First-principles data

Calculations on monoclinic Y2InGaSe (Cm, #8) with MS1 (remark: doubtful: it includes the strain energy of another functional's geometry) yield a mixing enthalpy with respect to R-3m Y2Ga2Se and R-3m Y2In2Se of 12.05 meV per atom.
With HSE06, we obtain for tetragonal TiRu2Pt2Al3 (P4mm, #99) a theoretical VBM–CBM gap of 0.0 eV.
With GFN1-xTB (tight binding), we obtain for c-boron monophosphide (+4.5% shear strain between [110] and [001]) a theoretical smallest direct gap of 2.496 eV. In the lab, BP (F-43m) shows a smallest direct gap of 4.25 eV (film, photo- and electroreflectance).
With PBEsol+SOC, we obtain for cubic K2NbRuO6 (Fm-3m, #225) a D(E) averaged from about 0.2 eV below to about 0.2 eV above E_F of 0.507 states/eV per atom.
Calculations on monoclinic TiGeO4 (P2/c, #13) with LDA yield a theoretical smallest direct gap of 2.475 eV.
With PBEsol, we obtain for rhombohedral BaCu4P2 (R-3m, #166) a bulk modulus of 99 GPa.
Calculations on tetragonal Cd8SeTe7 (P-4m2, #115) with BLYP+D3(BJ) yield an average volume per atom of 33 A^3/atom.
Calculations on orthorhombic Mo3W5 (Pmm2, #25) (on the lattice of Nb3W5) with r2SCAN+SOC yield a D(E) averaged from about 0.2 eV below to about 0.2 eV above E_F of 0.386 states/eV per atom.
With CHGNet 0.3.0 (machine-learned potential), we obtain for Fe2Si (P-3m1) (+2.25% shear strain between [0001] and [11-20]) (remark: without LO-TO splitting) a highest optical phonon frequency at Γ of 263 cm⁻¹.
With r²SCAN, we obtain for rhombohedral Pt3Cu5 (R-3m, #166) a phonon-limited basal-plane resistivity at 300 K of 7.991 micro-ohm cm, a phonon-induced electrical resistivity in the c direction at 300 K of 8.104 micro-ohm cm, an electron-phonon interaction constant lambda of 0.207 and an electronic MFP λ_e (T = 300 K) of 14.67 nm.
With HSE06+D3, we obtain for trigonal Mg2Al2S2Se3 (P-3m1, #164) an average volume per atom of 22 A^3/atom.
Calculations on MgHfIrGa (F-43m) with PBEsol+D3(BJ)-ATM yield a bulk modulus of 167 GPa.
Calculations on trigonal GeSn2 (P3m1, #156) (+4.5% uniaxial strain along [0001]) with r²SCAN yield a D(E) averaged from about 0.4 eV below to about 0.4 eV above E_F of 0.143 states/eV per atom, a strain energy E_s of 16.45 meV per atom and a stress along the uniaxial loading direction (positive for tension) of 3.580 GPa.
With r²SCAN, we obtain for cubic ZrIrZnIn (F-43m, #216) (+2% uniaxial strain along [110], other dimensions held) a D(E) averaged from about 0.2 eV below to about 0.2 eV above E_F of 0.201 states/eV per atom, an average Fermi velocity of 2.740 10⁵ m/s, a strain energy E_s of 4.881 meV per atom and a stress along the uniaxial loading direction (positive for tension) of 4.338 GPa.
With rVV10, we obtain for triclinic AuAsSe4 (P-1, #2) a theoretical VBM–CBM gap of 0.4 eV.
Calculations on MoCo3 (I4/mmm) with r²SCAN yield a D(E) averaged from about 0.2 eV below to about 0.2 eV above E_F of 0.723 states/eV per atom, an average Fermi velocity of 3.203 10⁵ m/s, a spin polarization P close to the Fermi level of -30.09 % and a largest on-site spin moment of 1.506 μB.
With TM, we obtain for tetragonal WPt2Cu (P4/mmm, #123) a ΔH_f of -0.2 eV per atom.
Calculations on BiSbV2O8 (P2) with PET-MAD-S 1.6 (machine-learned potential) yield a wavenumber of the lowest-lying optical phonon at the Brillouin zone centre (negative if imaginary) of 29.78 cm⁻¹.
With LDA, we obtain for MgY2HfO6 (R-3) a theoretical smallest direct gap of 4.361 eV.
With HSE06, we obtain for rhombohedral potassium metaniobate (+1.5% uniaxial strain along [1-100], other dimensions held) a theoretical smallest direct gap of 4.718 eV.
With SCAN0, we obtain for trigonal K3NaMoWO8 (P3m1, #156) (+1% uniaxial strain along [11-20]) (remark: doubtful: the cells may differ in a second way, such as a distortion that only some of them made, so their differences needn't come from the stated change) a theoretical smallest direct gap of 7.391 eV.
With PBEsol, we obtain for tetragonal ScZrRh6 (P4/mmm, #123) (remark: without LO-TO splitting) a highest optical phonon frequency at Γ of 242 cm⁻¹.
With r²SCAN, we obtain for rhombohedral Zn2Pb3S3Se2 (R-3m, #166) a wavenumber of the lowest-lying optical phonon at the Brillouin zone centre (negative if imaginary) of -48.31 cm⁻¹.
With r²SCAN, we obtain for cadmium silicon diphosphide chalcopyrite (-1.5% biaxial strain in the (001) plane) (remark: without LO-TO splitting) a highest optical phonon frequency at Γ of 486 cm⁻¹.